r2SCAN+rVV10 run on stannous sulfide [P63mc] (remark: doubtful: it relaxed to a cell whose proportions differ from the given one's by over 8%; without LO-TO splitting) finished: ω_max(Γ) = 303 cm-1
DFT-PBE run on rutile GeO2 [P42/mnm] (remark: doubtful) finished: calculated minimum direct energy gap = 1.374 eV [experiment: band gap = 4.6 eV (rutile)]
revPBE run on SrPdF4 [I4/mcm], on the lattice of BaPdF4 finished: conduction-band effective mass = 2.13 m0
WC run on In4SbBi3 [Pmma], +2.25% shear strain between [100] and [001] finished: shear stress τ = 0.304 GPa
DFT (LDA) run on MgS [P63mc], +1% biaxial strain in the (0001) plane finished: cell volume per atom = 22.6 Å³ per atom [experiment: unstrained MgS (Fm-3m): volume = 17.61 Å³/atom (diffraction)]
DFT-PBEsol run on Mn2NiAgAl4 [Pmmm] finished: calculated E_gap = 0.00 eV
RPBE run on D022 TaAl3 [I4/mmm] finished: cell volume per atom = 16.0 Å³ per atom [experiment: volume = 15.75 Å³/atom (293 K, diffraction)]
DFT-PBEsol run on gold dialuminide [Fm-3m], on the lattice of AuGa2 finished: DOS near EF (about ±0.2 eV) = 0.307 states/eV per atom, average electron speed at the Fermi level = 11.02 10⁵ m/s
DFT-PBE run on antiperovskite MgCCo3, spins ferromagnetic finished: calculated E_gap = 0.00 eV
MACE-MPA-0+D3(BJ) (machine-learned potential) run on Cs2PbSe3 [C2/m] finished: Hill-averaged shear modulus GH = 5.60 GPa, E_VRH = 14.91 GPa, Poisson's ratio (Hill) = 0.331, longitudinal sound velocity vl (polycrystalline) = 2.123 km/s, polycrystalline transverse sound velocity = 1.067 km/s, θD from elastic constants = 104.2 K
DFT-PBE run on HfWS4 [Pc] finished: cell volume per atom = 19.2 Å³ per atom
DFT (r2SCAN) run on nickel(II) chromate [Cmcm], -1% uniaxial strain along [100] finished: net magnetic moment μ = 0.33 Bohr magnetons per atom
PBE+D3(BJ) run on NbW3S2Se6 [Cm], +0.8% biaxial strain in the (001) plane finished: cell parameter a = 25.89 angstrom, lattice parameter b = 3.311 angstrom, c-axis length = 5.674 angstrom, density ρ = 8.283 g/cm3, mean distance to the closest neighbouring atom = 2.482 angstrom, min. S–1NN distance = 2.410 angstrom
GLLB-SC run on Ca4PI5 [I4/mmm] finished: directionally averaged hole effective mass (harmonic mean) = 0.946 m0
DFT-PBEsol run on Mg2CdZn3O6 [R3], +2.4% uniaxial strain along [0001] finished: avg. transverse strain εT = -0.764 %
DFT (r2SCAN) run on gadolinium orthogallate [R3c] finished: enthalpy of formation = -2.90 eV/atom
RPBE run on Zr2VPd3Si3 [Amm2] (remark: doubtful: it includes the strain energy of another functional's geometry) finished: enthalpy of formation = -0.76 eV/atom
DFT-PBE run on Ta2WMo2 [Fmmm], +1.6% uniaxial strain along [001] finished: DOS near EF (about ±0.2 eV) = 0.556 states/eV per atom
DFT (r2SCAN) run on ordered Ge1.5Si1.5N4 [Cc] finished: directionally averaged hole effective mass (harmonic mean) = 1.415 m0
DFT-PBE run on WMo2CrN4 [P3m1], -0.5% biaxial strain in the (0001) plane (remark: doubtful) finished: DOS near EF (about ±0.2 eV) = 0.486 states/eV per atom, E_strained − E_unstrained = 1.196 meV/atom, ⟨σ∥⟩ (tension positive) = -3.602 GPa
optB88-vdW run on B2 MgLi [Pm-3m] finished: DOS near EF (about ±0.2 eV) = 0.414 states/eV per atom, average electron speed at the Fermi level = 9.271 10⁵ m/s, Hill-averaged shear modulus GH = 19.74 GPa, polycrystalline transverse sound velocity = 3.920 km/s, θD from elastic constants = 474.6 K
PET-MAD-S 1.6+D3(BJ) (machine-learned potential) run on HfPtS4 [P2/m] (remark: without LO-TO splitting) finished: ω_max(Γ) = 339 cm-1
DFT-PBEsol run on Si, sheet finished: lowest zone-center optical phonon frequency (negative if imaginary) = -125.9 cm-1
DFT-PBE run on PbZnSSe [P3m1], at 4 GPa finished: cell parameter a = 3.995 angstrom, c-axis length = 23.09 angstrom, density ρ = 5.987 g/cm3, mean distance to the closest neighbouring atom = 2.508 angstrom, min. S–1NN distance = 2.361 angstrom, longest S bond length in the first coordination shell = 2.961 angstrom
DFT (r2SCAN) run on Al2Zr2O7 [C2/m] finished: cell parameter a = 7.569 angstrom, lattice parameter b = 7.300 angstrom, c-axis length = 5.233 angstrom, density ρ = 4.197 g/cm3, mean distance to the closest neighbouring atom = 1.809 angstrom, conventional unit cell angle β = 107.5 degrees
DFT-PBEsol run on Li2Ta2O3Te3 [R3] finished: DOS near EF (about ±0.2 eV) = 0.443 states/eV per atom
DFT-PBEsol run on Pt2CuAl5 [Pm], on the lattice of Ni2CuAl5 finished: DOS near EF (about ±0.2 eV) = 0.287 states/eV per atom
PBE+D3 run on beta-InSe [P63/mmc], +0.8% biaxial strain in the (0001) plane finished: lowest zone-center optical phonon frequency (negative if imaginary) = 18.96 cm-1
DFT-PBEsol run on ThWB4 [Cmmm] finished: DOS near EF (about ±0.4 eV) = 0.304 states/eV per atom, Hill-averaged shear modulus GH = 206.6 GPa, E_VRH = 483.6 GPa, Poisson's ratio (Hill) = 0.171, longitudinal sound velocity vl (polycrystalline) = 6.751 km/s, polycrystalline transverse sound velocity = 4.255 km/s
DFT (LDA) run on B4Si [R-3m] (remark: doubtful) finished: DOS near EF (about ±0.4 eV) = 0.056 states/eV per atom
DFT-PBEsol run on palladium diselenide [Pa-3] finished: cell volume per atom = 19.4 Å³ per atom [experiment: PdSe2 (Pbca): volume = 21.20 Å³/atom (diffraction)]
DFT-PBE run on ordered Mg0.5Zn0.5Te [Amm2] finished: DOS near EF (about ±0.4 eV) = 0.211 states/eV per atom